orthorhombic PdIr₅Ge₂Si [#38], at 3 GPa
functional: DFT (PBEsol)
average volume per atom: 14.3 Å³/atom

rhombohedral carbon (C) [#166]
functional: DFT-LDA
average volume per atom: 8.9 Å³/atom
lab value: C (Fd-3m): volume = 5.67 Å³/atom (303 K, diffraction)

tetragonal GaInS₂ [#123]
functional: MACE-MPA-0 (machine-learned potential)
average volume per atom: 21.0 Å³/atom

L11 CuNi
functional: DFT (PBE)
average volume per atom: 11.3 Å³/atom

cubic CaBa₂TeO₆ [#225], at 12 GPa
functional: DFT (PBEsol)
average volume per atom: 13.6 Å³/atom

scheelite-type samarium arsenate, -3.6% uniaxial strain along [100]
functional: DFT (PBEsol)
average volume per atom: 12.1 Å³/atom

RbNiCl3 [P63/mmc]
functional: DFT (PBE)
average volume per atom: 26.2 Å³/atom
lab value: volume = 24.74 Å³/atom (diffraction)

cubic KO₄Cl [#216], at 1.5 GPa
functional: SevenNet-0+D3(BJ) (machine-learned potential)
average volume per atom: 16.4 Å³/atom
lab value: KO4Cl (F-43m) at ambient pressure: volume = 17.37 Å³/atom (diffraction)

indium antimonide-IV [#63]
functional: DFT (PBE)
average volume per atom: 29.9 Å³/atom
lab value: InSb (F-43m): volume = 34.12 Å³/atom (diffraction)

CdPbS2 [P4/mmm], at 4 GPa
functional: DFT-LDA
average volume per atom: 21.2 Å³/atom

monoclinic Zn₂MgO₃ [#8]
functional: DFT (PBEsol)
average volume per atom: 11.9 Å³/atom

hexagonal AgCs₃O [#194], -1% biaxial strain in the (10-10) plane
functional: DFT-LDA
average volume per atom: 34.7 Å³/atom

orthorhombic nickel monosilicide (NiSi) [#59], -2.25% uniaxial strain along [100]
functional: PET-OMat-S (machine-learned potential)
average volume per atom: 11.5 Å³/atom
lab value: unstrained NiSi (Pnma): volume = 12.10 Å³/atom (diffraction)

tetragonal BiNaGe₂P₄ [#82]
functional: PET-OMat-S (machine-learned potential)
average volume per atom: 24.3 Å³/atom

4H-tin disulfide
functional: PBE+D3(BJ)
average volume per atom: 22.5 Å³/atom

Ca3SnI8 [P3m1]
functional: rev-vdW-DF2
average volume per atom: 40.3 Å³/atom